DFT results

Li4NF(001) slab (I41/a), 7.4 Å film by HSE06 -> calculated smallest direct gap 1.739 eV
HfPtS4 (P2/m), nanosheet, 2 layers by optB88-vdW (remark: doubtful: the cells may differ in a second way, such as a distortion that only some of them made, so their differences needn't come from the stated change) -> average electron effective mass 0.42 m_e
wurtzite indium nitride by PET-OMAD-S (machine-learned potential) -> cell volume per atom 15.5 Å³/atom [experiment: volume = 15.39 Å³/atom (diffraction)]
ordered Sn0.125Si0.875 (P-43m) by PET-OMAD-S (machine-learned potential) -> maximum phonon frequency at Γ (simulation cell) 475.8 cm^-1, mixing enthalpy (reference states: Si and Sn, both in space group Fd-3m) 69.53 meV/atom